- Mo1 Si4 Ti2 Zr1 (Pm): HSE06 hybrid DFT N(E) within ~0.2 eV of E_F 0.387 states/eV per atom
- HfO2 (Pca21), -1% uniaxial strain along [010]: DFT-LDA computed energy gap 4.31 eV [experimental value: unstrained HfO2 (phase not stated): band gap 5.65 eV (300 K)]
- Ag3 La2 Sc1 (P4/mmm): mBEEF N(E) within ~0.2 eV of E_F 0.785 states/eV per atom
- In4SSe (C2/m), +1% biaxial strain in the (001) plane: r2SCAN meta-GGA volume per atom 26.7 A^3/atom
- N5 Ta2 Ti2 V1 (P6̄m2): DFT (PBEsol) volume per atom 9.8 A^3/atom
- Au2 Pd1 Sn1 (I4̄m2): HSE06 hybrid DFT computed energy gap 0.00 eV
- Nb1 O6 Pb2 Ti1 (P4/mmm): HSE06 hybrid DFT formation energy -2.16 eV/atom
- ScInZr2N4 (Cmmm): MACE-MPA-0 (machine-learned potential) frequency of the lowest Γ-point optical mode (negative values denote imaginary frequencies) 72.22 cm^-1
- Ag1 Lu2 Zr2 (I4/mmm), at the lattice parameters of Sc₂Zr₂Ag: HSE06 hybrid DFT computed energy gap 0.00 eV
- Hf2ZrTiN4 (P3m1): DFT (PBEsol) formation energy -1.82 eV/atom
- SrYAg2 (P4/mmm), on the lattice of SrCaAg2: r2SCAN meta-GGA computed energy gap 0.00 eV
- ordered Cd₀.₇₅Mg₀.₂₅S₀.₇₅Se₀.₂₅ (P3m1): r2SCAN meta-GGA computed minimum direct band gap 1.577 eV
- ordered Mg₀.₁₂₅Cd₀.₈₇₅S₀.₁₂₅Se₀.₈₇₅ (P3m1): DFT (PBEsol) CBM effective mass 0.08 m0
- ordered Ga₀.₄Al₀.₆As₀.₆Sb₀.₄ (Imm2): DSH computed minimum direct band gap 1.509 eV
- Au1 Rh1 (Fddd): WC net spin moment 0.44 μB per atom
- ordered Cs₀.₅K₀.₅Na₀.₅Li₀.₅Te (Pmm2): DFT (PBEsol) volume per atom 34.7 A^3/atom
- In3BP3Sb (Amm2): DFT (PBEsol) CBM effective mass 0.06 m0
- Al1 Cd1 F6 (R3̄): r2SCAN meta-GGA computed energy gap 0.00 eV
- MgZnCd2Te4 (Amm2): r2SCAN meta-GGA CBM effective mass 0.12 m0
- wurtzite CdS (P63mc), -1.5% uniaxial strain along [1-100]: DFT (PBEsol) volume per atom 24.7 A^3/atom [experimental value: unstrained CdS (P63mc): volume 25.12 Å³/atom (diffraction)]
- F2 N2 Zn1 (C2/m), at 1 gigapascals: rVV10 a 5.557 Å, unit cell dimension b 3.208 Å, crystal density 3.219 g/cm^3, average nearest-neighbour interatomic distance 1.693 Å, min. F–1NN distance 2.085 Å, longest F–neighbour distance in the first coordination sphere 2.086 Å
- ordered CdS₀.₂₅Se₀.₂₅Te₀.₅ (R3m): r2SCAN meta-GGA formation energy -0.64 eV/atom
- wurtz-stannite copper zinc silicon sulfide, uniaxially strained by +2.25% along [001]: r2SCAN meta-GGA computed energy gap 1.73 eV [experimental value: unstrained Cu2ZnSiS4 (orthorhombic wurtz-stannite, Pmn21): optical gap 3.25 eV (optical band edge)]
- Ag3 As2 O8 Sc1 (C2/m), at 4 gigapascals: LAK computed minimum direct band gap 1.833 eV